With GGA-PBEsol, we obtain for Cu2InSn (Pmc2_1) a bulk modulus of 90 GPa. In experiments on C10H24N2O4 (C2/m), the volume is 9.15 Å³/atom (298 K, diffraction). Calculations on C10H24N2O4 (C2/m) with rVV10 yield a volume of 8.5 Å³ per atom. Calculations on Ta3NbRu3Co (Amm2) (+1.5% shear strain between [100] and [001]) with r²SCAN yield a mean distance to the nearest neighbour of 2.601 Å, a shortest distance from Ta to its first shell of neighbours of 2.495 Å and a longest distance from Ta to its first shell of neighbours of 3.188 Å. With GGA-PBEsol, we obtain for CdNi2Ta (P4/mmm) an elastic constant C13 of 104.7 GPa, an elastic constant C33 of 203.6 GPa, an elastic constant C44 of 57.41 GPa, a Poisson's ratio (Hill average) of 0.331, a longitudinal speed of sound in a polycrystal of 4.401 km/s and a transverse speed of sound in a polycrystal of 2.211 km/s. When PbHfO3 (perovskite, Pbam) is measured, the band gap is 3.4 eV (optical measurement). With DFT-LDA, we obtain for lead hafnium oxide (Ima2) a theoretical smallest direct gap of 2.147 eV. Calculations on ordered Ta0.5Nb0.5Co2 (P6_3mc) (ferromagnetic) with WC yield a density of states within about 0.4 eV of the Fermi level of 1.444 states/eV per atom, a spin polarisation near the Fermi level of -2.84 % and a largest spin moment on one atom of 0.190 μB. Calculations on BaO6RuSb2Sr2 (P3m1) with GGA-PBEsol yield a density of states within about 0.4 eV of the Fermi level of 0.373 states/eV per atom. With SCAN, we obtain for bcc argon (Im-3m) (remark: doubtful) a hole mass (harmonic mean over directions) of 3.687 m_e.